Calculated properties

We ran r2SCAN meta-GGA on Cl4 Rb3 Tl1 (I4/mmm, tetragonal) (biaxially strained by -1.5% in the (100) plane) and found that its length of lattice vector c is 12.93 Å, its mass density is 3.634 g/cm^3, its mean nearest-neighbour (NN) spacing is 3.216 Å, its shortest bond length from Tl to its first coordination sphere is 3.191 Å, its distance from thallium to the furthest atom in its first coordination sphere is 3.295 Å and its out-of-plane strain ε⊥ for the (100) orientation is 0.419 %.

We ran r2SCAN meta-GGA on Ba3 Hf2 O7 (I4/mmm, tetragonal) (biaxially strained by +0.75% in the (100) plane) and found that its length of lattice vector c is 21.98 Å, its mass density is 7.613 g/cm^3, its mean nearest-neighbour (NN) spacing is 2.263 Å, its shortest bond length from Ba to its first coordination sphere is 2.694 Å, its distance from barium to the furthest atom in its first coordination sphere is 2.974 Å and its out-of-plane strain ε⊥ for the (100) orientation is -0.375 %.

We ran r2SCAN meta-GGA on Nb1 Rh1 (P4/mmm, tetragonal) (biaxially strained by -0.8% in the (100) plane) and found that its length of lattice vector c is 3.820 Å, its mass density is 10.49 g/cm^3, its mean nearest-neighbour (NN) spacing is 2.776 Å, its shortest bond length from Rh to its first coordination sphere is 2.776 Å, its distance from rhodium to the furthest atom in its first coordination sphere is 2.870 Å and its out-of-plane strain ε⊥ for the (100) orientation is 0.727 %. In experiments on unstrained Nb1 Rh1 (P4/mmm), a = 2.842, c = 3.809 Å (diffraction).

When Cl6 Ir1 Li1 Tl2 (I4/m, tetragonal) is calculated with GGA-PBEsol (remark: doubtful), the length of lattice vector c is 10.26 Å.

We ran HSE06+D3 on H6S2IBr (R3m) (remark: doubtful: two programs disagree under rVV10) and found that its length of lattice vector c is 19.36 Å.

When Ga5P2As2Sb (Imm2) is calculated with r2SCAN meta-GGA (remark: doubtful: two programs disagree under PBEsol), the length of lattice vector c is 28.33 Å.

We ran r2SCAN+rVV10 on W2TiMoTe8 (P-6m2) (-0.75% uniaxial strain along [11-20]) and found that its length of lattice vector c is 28.28 Å, its mass density is 8.125 g/cm^3, its mean nearest-neighbour (NN) spacing is 2.730 Å, its shortest bond length from Te to its first coordination sphere is 2.725 Å, its distance from tellurium to the furthest atom in its first coordination sphere is 2.750 Å and its avg. transverse strain εT is 0.165 %.

We ran GGA-PBEsol on BaMgPt2In (F222) and found that its length of lattice vector c is 11.94 Å, its mass density is 9.699 g/cm^3, its mean nearest-neighbour (NN) spacing is 2.841 Å and its average distance from Mg to its 4 nearest neighbors is 2.735 Å.

When O2 Pb1 (I4_1/amd, tetragonal) (biaxially strained by -1.5% in the (100) plane) is calculated with r2SCAN meta-GGA, the length of lattice vector c is 10.59 Å, the mass density is 8.428 g/cm^3, the mean nearest-neighbour (NN) spacing is 2.145 Å, the shortest bond length from Pb to its first coordination sphere is 2.145 Å, the distance from lead to the furthest atom in its first coordination sphere is 2.187 Å and the out-of-plane strain ε⊥ for the (100) orientation is 1.137 %. Experiment gives unstrained O2 Pb1 (tetragonal, P42/mnm) a density of 9.37 g/cm³.

When Al2 As3 Ga1 (P3m1, trigonal) (biaxially strained by +1% in the (10-10) plane) is calculated with r2SCAN meta-GGA, the length of lattice vector c is 9.922 Å, the mass density is 4.165 g/cm^3, the mean nearest-neighbour (NN) spacing is 2.460 Å, the shortest bond length from As to its first coordination sphere is 2.458 Å, the distance from arsenic to the furthest atom in its first coordination sphere is 2.478 Å and the out-of-plane strain ε⊥ for the (10-10) orientation is -0.588 %.

When Mn1 O4 Sr2 (I4/mmm, tetragonal) (biaxially strained by +1.2% in the (100) plane) is calculated with r2SCAN meta-GGA (remark: not the ground state), the length of lattice vector c is 12.61 Å, the mass density is 5.350 g/cm^3, the mean nearest-neighbour (NN) spacing is 2.097 Å, the shortest bond length from Sr to its first coordination sphere is 2.554 Å, the distance from strontium to the furthest atom in its first coordination sphere is 2.695 Å and the out-of-plane strain ε⊥ for the (100) orientation is -0.607 %. In the lab, unstrained Mn1 O4 Sr2 (K2MgF4 type, I4/mmm) shows a = 3.79, c = 12.43 Å.

When Al2 C3 Ta1 (P-3m1, trigonal) (biaxially strained by -2% in the (10-10) plane) is calculated with GGA-PBEsol, the length of lattice vector c is 7.346 Å, the mass density is 7.575 g/cm^3, the mean nearest-neighbour (NN) spacing is 2.130 Å, the shortest bond length from Al to its first coordination sphere is 2.107 Å, the distance from aluminum to the furthest atom in its first coordination sphere is 2.203 Å and the out-of-plane strain ε⊥ for the (10-10) orientation is 1.321 %.

When LaCuO3 (R-3c) (-1.5% biaxial strain in the (10-10) plane) is calculated with r2SCAN meta-GGA, the length of lattice vector c is 12.98 Å, the mass density is 7.370 g/cm^3, the mean nearest-neighbour (NN) spacing is 2.039 Å, the shortest bond length from Cu to its first coordination sphere is 1.922 Å, the distance from copper to the furthest atom in its first coordination sphere is 1.954 Å and the out-of-plane strain ε⊥ for the (10-10) orientation is 1.572 %. As measured, unstrained LaCuO3 (trigonal, R-3c) has a = 5.499, c = 13.217 Å.

When Mg2CdO3 (P-3m1) (+1.6% biaxial strain in the (10-10) plane) is calculated with r2SCAN meta-GGA, the length of lattice vector c is 7.834 Å, the mass density is 5.368 g/cm^3, the mean nearest-neighbour (NN) spacing is 2.149 Å, the shortest bond length from Cd to its first coordination sphere is 2.337 Å, the distance from cadmium to the furthest atom in its first coordination sphere is 2.358 Å and the out-of-plane strain ε⊥ for the (10-10) orientation is -1.002 %.

When Ag2 F6 Rb1 Rh1 (R-3, rhombohedral) (biaxially strained by +1.6% in the (11-20) plane) is calculated with r2SCAN meta-GGA, the length of lattice vector c is 14.75 Å, the mass density is 5.142 g/cm^3, the mean nearest-neighbour (NN) spacing is 2.133 Å, the shortest bond length from Ag to its first coordination sphere is 2.329 Å, the distance from silver to the furthest atom in its first coordination sphere is 2.353 Å and the out-of-plane strain ε⊥ for the (11-20) orientation is -1.788 %.

When Mg2ZnN2 (I4/mmm) (+2% uniaxial strain along [100]) is calculated with r2SCAN meta-GGA, the length of lattice vector c is 12.13 Å, the mass density is 3.916 g/cm^3, the mean nearest-neighbour (NN) spacing is 1.954 Å, the shortest bond length from Zn to its first coordination sphere is 1.832 Å, the distance from zinc to the furthest atom in its first coordination sphere is 1.832 Å and the avg. transverse strain εT is -0.140 %.